Calculated properties

We ran HSE06 on Li4Zn2F9 (P-3c1, no. 165) and found that its computed energy gap is 0.30 eV.
We ran GW (G₀W₀@r2SCAN) on CaNiO3 (P6_3mc, no. 186) and found that its computed energy gap is 2.68 eV.
When monoclinic strontium chromate(VI) (using the r²SCAN-relaxed structure) is calculated with G₀W₀@HSE06, the computed energy gap is 5.37 eV. In the lab, it shows a band gap of 2.44 eV (powder, UV-visible diffuse reflectance).
When sulvanite Cu3NbSe4 (P-43m) (on the r2SCAN structure) is calculated with G₀W₀@r2SCAN, the computed energy gap is 2.32 eV. When it is measured, the band gap is 2.13 eV (optical).